{"compound": "monoclinic YAl2N3", "space_group": "P21/m, No. 11", "method": "r2SCAN", "average distance from the Al site to its 6 nearest neighbors [angstrom]": 2.137}
{"compound": "rhombohedral GaAl5N6", "space_group": "R3, No. 146", "method": "PBEsol", "compression modulus [GPa]": 200}
{"compound": "NaLiSb2F12", "space_group": "R-3m", "system": "+1.6% biaxial strain in the (10-10) plane", "method": "r2SCAN", "calculated Eg (direct) [eV]": 5.553}
{"compound": "monoclinic MgZnO2", "space_group": "Cm, No. 8", "system": "[001] axis strained uniaxially by +4.5%", "method": "PW91", "effective mass of electrons [m_0]": 0.26}
{"compound": "rhombohedral Ag3Fe3MnO8", "space_group": "R-3m, No. 166", "method": "r2SCAN", "magnetic moment per atom [μB/atom]": 0.8}
{"compound": "hexagonal ScI3O9", "space_group": "P63, No. 173", "method": "WC", "calculated Eg (direct) [eV]": 3.315, "observed": "band gap = 4.52 eV (UV-vis-NIR optical absorption edge)"}
{"compound": "orthorhombic NbW3Se8", "space_group": "Imm2, No. 44", "system": "at p = 2 GPa", "method": "PBE+D3(BJ)", "remark": "doubtful", "electronic DOS in a window of about ±0.4 eV centered on the Fermi energy [states/eV per atom]": 0.263}
{"compound": "KNaGa2Te4", "space_group": "I422", "system": "+1% uniaxial strain along [110]", "method": "MACE-MPA-0 (machine-learned potential)", "lowest optical phonon frequency at Γ (imaginary shown as negative) [cm^-1]": 28.11}
{"compound": "monoclinic Ta3Co3Ge2Si", "space_group": "P21/m, No. 11", "method": "PBE", "formation energy from the elements [eV atom⁻¹]": -0.5}
{"compound": "Ba2NiCdC6", "space_group": "Fm-3m", "method": "PBEsol", "calculated E_gap [eV]": 0.0}
{"compound": "tetragonal CsPbBr2Cl", "space_group": "P4/mmm, No. 123", "system": "(110) biaxial strain, ε = -1%", "method": "LDA", "volume per atom [Å³/atom]": 37}
{"compound": "orthorhombic Pb2Cd2SeTe3", "space_group": "Pmmm, No. 47", "method": "LDA", "volume per atom [Å³/atom]": 28}
{"compound": "Ta3WC4", "space_group": "C2/m", "system": "C2/m order with 46% unlike pairs", "method": "LDA", "volumetric mass density [g cm⁻³]": 15.06, "nearest-neighbor distance averaged over all atoms [angstrom]": 2.173, "lattice parameter along the a axis [angstrom]": 10.79, "b-axis length [angstrom]": 6.245, "cell parameter along the c axis [angstrom]": 5.382, "conventional unit cell angle β [degrees]": 109.6}
{"compound": "hexagonal SiC", "space_group": "P63/mmc, No. 194", "method": "LDA", "volume per atom [Å³/atom]": 14, "observed": "SiC (R3m): volume = 10.33 Å³/atom (diffraction)"}
{"compound": "Nb2W5", "space_group": "C2/m", "method": "PBEsol", "volume per atom [Å³/atom]": 16}
{"compound": "rhombohedral LiBiTi2O6", "space_group": "R3, No. 146", "method": "PBEsol", "calculated Eg (direct) [eV]": 2.807}